DFT results

Compound, Space group, Theory, Volume [Å³/atom], experiment
Li3Sb, P4/mmm, LDA, 17.4, Li3Sb (Fm-3m): volume = 17.75 Å³/atom (diffraction)
NaSr₂LaTi₄O₁₂, "P4̄2m, No. 111", r2SCAN+D3(BJ), 11.6, -
K₃NaSe₂O₆, "P3̄, No. 147", SevenNet-0 (machine-learned potential), 18.3, -
CaRu₂P₂, "I4/mmm, No. 139", r²SCAN, 16.2, -
MgLa₆Si, "P4/mmm, No. 123", GGA-PBEsol, 29.3, -
GeSi3O8, P3, rigid-ion Morse (force field), 17.6, -
ordered Na₀.₅K₀.₅Cl, "P4/mmm, No. 123", GGA-PBE, 28.3, -
PdAl₂, "Fm3̄m, No. 225", GGA-PBEsol, 17.0, -
ZnO, -, GGA-PBE, 12.3, "volume = 11.90 Å³/atom (293 K, diffraction)"
SnSi₅, "Amm2, No. 38", r²SCAN, 22.3, -
TmNdMn5Sn, Cmcm, GGA-PBE, 18.7, -
cubic perovskite CsCdBr₃, -, BLYP, 37.8, volume = 30.28 Å³/atom (diffraction)